First-principles data

Formula	Space group	Case	Theory	Result	measured
barium copper oxide BaCuO2	Cmmm	-	r2SCAN	length of lattice vector a 5.608 Å; b-axis lattice constant 5.611 Å; lattice parameter c 3.831 Å; calculated density 6.416 g/cm3; mean nearest-neighbour distance 2.177 Å; average distance from Cu to its 4 nearest neighbors 1.983 Å	-
tungsten molybdenum titanium carbide WMoTiC3	P-6	-	r2SCAN	length of lattice vector a 5.095 Å; lattice parameter c 2.797 Å; calculated density 9.605 g/cm3; mean nearest-neighbour distance 2.189 Å	-
palladium telluride Pd8Te	I4/mmm	+2% uniaxial strain along [001]	r2SCAN	length of lattice vector a 8.249 Å; lattice parameter c 4.133 Å; calculated density 11.56 g/cm3; mean nearest-neighbour distance 2.736 Å; min. Pd–1NN distance 2.734 Å; longest Pd bond length in the first coordination shell 2.853 Å	-
ordered KNa0.5Li0.5S0.5Se0.5	Pmm2	+0.5% biaxial strain in the (100) plane	r2SCAN	length of lattice vector a 4.536 Å; b-axis lattice constant 4.575 Å; lattice parameter c 7.372 Å; calculated density 2.378 g/cm3; mean nearest-neighbour distance 2.910 Å; min. K–1NN distance 3.253 Å	-
ordered BaHf0.75Ti0.25O3	Amm2	-	r2SCAN	length of lattice vector a 16.44 Å; b-axis lattice constant 5.881 Å; lattice parameter c 5.899 Å; calculated density 7.715 g/cm3; mean nearest-neighbour distance 2.191 Å	-
VPt3	Pm-3m	-	r2SCAN	length of lattice vector a 3.899 Å; calculated density 17.83 g/cm3; mean nearest-neighbour distance 2.757 Å; average distance from Pt to its 12 nearest neighbors 2.757 Å	a = 3.87 Å (diffraction)
monoclinic AlNbO4	C2/m	+1.5% uniaxial strain along [010]	r2SCAN	length of lattice vector a 12.07 Å; b-axis lattice constant 3.823 Å; lattice parameter c 6.462 Å; calculated density 4.298 g/cm3; mean nearest-neighbour distance 1.861 Å; longest O bond length in the first coordination shell 2.167 Å	AlNbO4 (C2/m): a = 12.156, b = 3.735, c = 6.489 Å (X-ray powder diffraction, on the paper's own axes)
Hf2TiSiC4	P3m1	-	r2SCAN	length of lattice vector a 3.404 Å; lattice parameter c 11.01 Å; calculated density 7.231 g/cm3; mean nearest-neighbour distance 2.022 Å	-
tungsten oxide WO3	P-421m	+1.5% biaxial strain in the (001) plane	PBEsol	length of lattice vector a 7.689 Å; lattice parameter c 3.794 Å; calculated density 6.867 g/cm3; relative change in the (001) interplanar spacing -2.110 %	unstrained WO3 (P21/c): density = 7.16 g/cm³ (specific gravity)
barium tin fluoride BaSnF6	R-3m	+1% uniaxial strain along [11-20]	r2SCAN	length of lattice vector a 7.515 Å; lattice parameter c 7.406 Å; calculated density 5.054 g/cm3; mean nearest-neighbour distance 2.072 Å; min. Sn–1NN distance 1.972 Å; longest Sn bond length in the first coordination shell 1.973 Å	-
SiC	Pnnm	-	r2SCAN	length of lattice vector a 5.093 Å; b-axis lattice constant 5.550 Å; lattice parameter c 3.072 Å; calculated density 3.068 g/cm3; mean nearest-neighbour distance 1.754 Å	SiC (phase not stated): density = 3180 kg/m³
CdIn4Sb4Se	R3m	-	r2SCAN	length of lattice vector a 4.595 Å; lattice parameter c 55.89 Å; calculated density 5.545 g/cm3; mean nearest-neighbour distance 2.776 Å	-
chalcopyrite CdSnAs2	-	-	r2SCAN	length of lattice vector a 6.144 Å; lattice parameter c 12.03 Å; calculated density 5.574 g/cm3; mean nearest-neighbour distance 2.634 Å	a = 6.094, c = 11.918 Å (chalcopyrite, x-ray diffraction), density = 5.72 g/cm³ (chalcopyrite)
Zr2TiSSe5	Cm	at 0.5 GPa	r²SCAN+D3(BJ)	length of lattice vector a 13.65 Å; b-axis lattice constant 3.682 Å; lattice parameter c 8.741 Å; calculated density 5.155 g/cm3; mean nearest-neighbour distance 2.572 Å; min. S–1NN distance 2.428 Å	-
ordered Sn0.25Ge0.75Se0.75Te0.25	Pm	-1.6% biaxial strain in the (001) plane	r²SCAN+rVV10	length of lattice vector a 4.651 Å; b-axis lattice constant 3.884 Å; lattice parameter c 11.21 Å; calculated density 5.748 g/cm3; mean nearest-neighbour distance 2.619 Å; min. Ge–1NN distance 2.544 Å	-
indium selenide InSe	Pnnm	-	r2SCAN	length of lattice vector a 4.840 Å; b-axis lattice constant 11.05 Å; lattice parameter c 4.139 Å; calculated density 5.817 g/cm3; mean nearest-neighbour distance 2.648 Å	InSe (rhombohedral, R3m): density = 5.53 g/cm³